Simulation summary

r2SCAN predicts that the (212) surface plane of ErPt₂Cu (#123) has a work function of 4.10 eV.
r2SCAN+rVV10 predicts that the (0001) surface of RuTa3S6 (P6322) has a work function of 4.40 eV.
r2SCAN predicts that the (021) surface of Fe5Pt (Cmmm) has a work function of 3.94 eV.
r2SCAN+rVV10 predicts that the (211) surface plane of Li₂CdSb (#225) has a work function of 4.02 eV.
r2SCAN gives the (011̄5) surface plane of boron carbide (B₁₃C₂) a work function of 5.00 eV.
r2SCAN+rVV10 predicts that the (001) surface plane of YZrSb (#139) has a work function of 2.52 eV.
r2SCAN gives the (11-22) surface of Zr5Si3B (P63/mcm) a work function of 3.57 eV.
r2SCAN predicts that the (103) surface plane of ErFe₂Si₂ (#139) has a work function of 3.99 eV.
r2SCAN+D4 predicts that the (0001) surface plane of Zr₂AsTe₂ (#166) has a work function of 5.02 eV.
r2SCAN gives the (130) surface plane of V₃Si (#86) a work function of 4.18 eV. In experiments on V3Si (A15 (beta-tungsten structure), Pm-3n), the work function is 4.4 eV ((001) face, previous measurement quoted).
r2SCAN gives the (100) surface of Cu6TaO8 (I422) a work function of 5.14 eV.
PBEsol predicts that the (210) surface of HoIn (Pm-3m) has a work function of 3.58 eV.
r2SCAN+U predicts that the (100) surface of CuCrTeO6 (P42nm) has a work function of 6.77 eV.
r2SCAN gives the (110) surface plane of Hf₆Zr₃N (#36) a work function of 3.59 eV.
PBEsol gives the (101̄1) surface plane of PtB (#166) a work function of 5.20 eV.
r2SCAN gives the (110) surface plane of MnCoAl₂ (#123) a work function of 4.72 eV.